formula & symmetry & theory & remark & result & measured \\
\hline
DyInS3 & R32, No. 155 & HSE & 4f levels left out & calculated smallest direct gap 2.29 eV & - \\
NaInS2 & I41/amd & HSE & - & calculated smallest direct gap 2.73 eV & - \\
elpasolite Cs2NaYBr6 & Fm-3m, No. 225 & HSE & - & calculated smallest direct gap 5.45 eV & - \\
orthorhombic Cu2ZnGeS4 & - & HSE & - & calculated smallest direct gap 1.82 eV & smallest direct gap 2.38 eV (300 K, electrolyte electroreflectance) \\
BiCdO2Cl & P2_1/m, No. 11 & HSE & - & calculated smallest direct gap 4.28 eV & - \\
Mg2NCl & R-3m, No. 166 & HSE & - & calculated smallest direct gap 3.65 eV & - \\
GdCmO3 & P3m1, No. 156 & HSE & - & calculated smallest direct gap 4.91 eV & - \\
LiAgF4 & I4/mcm & HSE & - & calculated smallest direct gap 3.18 eV & - \\
NaPaF6 & P4_2/m, No. 84 & HSE & - & calculated smallest direct gap 6.42 eV & - \\
Sr2RuH6 & Fm-3m, No. 225 & GGA-PBE & - & calculated smallest direct gap 2.24 eV & - \\
Cs2Pa(O2)F5 & P1, No. 1 & HSE & - & calculated smallest direct gap 4.13 eV & - \\
NiInCl3 & Pm-3m, No. 221 & HSE06+D3 & - & calculated smallest direct gap 2.14 eV; ρ_calc 4.21 g/cc & - \\
Rb2SbBrCl4 & Cm, No. 8 & HSE & - & calculated smallest direct gap 4.30 eV & - \\
LuY2Pd3Bi3 & I-4m2, No. 119 & HSE & - & calculated smallest direct gap 0.11 eV & - \\
B8O11Cl2 & Cmc21 & r²SCAN+rVV10 & - & calculated smallest direct gap 6.96 eV & - \\
KMgVO4 & I-4 & HSE & - & calculated smallest direct gap 5.70 eV & - \\
chalcostibite-type CuSbSe2 & - & HSEsol & - & calculated smallest direct gap 1.33 eV; calculated Eg (with SOC) 1.19 eV; ρ_calc 6.18 g/cc; signed distance to the hull of all other phases (positive above) -27 meV per atom & band gap 1.04 eV (powder, diffuse reflectance) \\
low-pressure Mg3BN3 & - & HSE & - & calculated smallest direct gap 2.53 eV & - \\
C2HN3 & Cmc21 & HSE & - & calculated smallest direct gap 6.44 eV & - \\
KLiO & Cmce & HSE & - & calculated smallest direct gap 4.12 eV & - \\
ScHS2 & Cmc2_1, No. 36 & HSE & - & calculated smallest direct gap 2.77 eV & - \\
beta-SnSe & - & HSE & - & calculated smallest direct gap 0.59 eV & SnSe (orthorhombic layered Pmcn, Pnma): smallest direct gap 1.05 eV (300 K, polarised white-light reflection/transmission) \\
Cs2SrBr2Cl2 & I4/mmm, No. 139 & HSE & - & calculated smallest direct gap 5.69 eV & - \\
cubic perovskite RbVF3 & - & GGA-PBE & - & calculated smallest direct gap 1.73 eV & - \\